DFT results

Crystal, Space group, Functional, Computed band-gap energy [eV], measured
lithium niobate-type magnesium metagermanate, -, HSE06 with spin-orbit coupling, 4.64, "MgGeO3 (Pbca): optical gap = 5.68 eV (polycrystal, 295 K, diffuse reflectance)"
KBa2AlO4, Pnma, HSE06, 5.26, -
trigonal Hf1 Hg1 Se2, No. 164, DD-r²SCANH with spin-orbit coupling, 0.72, -
AlB2-type tantalum diboride, -, r²SCAN+rVV10, 0.00, "band gap = 0 eV (metallic, no gap)"
cubic ordered BaZr0.75Ti0.25O3, No. 229, HSE06, 4.17, -
NaCaZrNbO6, P21, r2SCAN, 3.74, -
Li2Sn4B9N9Se8, P3m1, HSE06, 0.00, -
triclinic O17 Rb18 Ti4, No. 2, HSE06, 2.04, -
trigonal Ca2 O3 Sr1, No. 164, r2SCAN, 3.93, -
Mn3Fe7B10, Pccn, r2SCAN, 0.00, -
AgBi12In19O48, P1, r²SCANh, 1.85, -
Cd2GeS4, I-4, HSE06+D3, 2.90, -
orthorhombic Br4 Li2 Mg1, No. 65, DD-r²SCANH with spin-orbit coupling, 7.25, -
rhombohedral Cs4 F9 Ge1 Na1 O3 W1, No. 160, r2SCAN, 4.82, -
monoclinic As4S5 (tetraarsenic pentasulfide), No. 11, HSE06, 2.52, -
monoclinic ordered Ba0.5Sr0.5Hf0.25Zr0.75O3, No. 4, r2SCAN, 4.06, -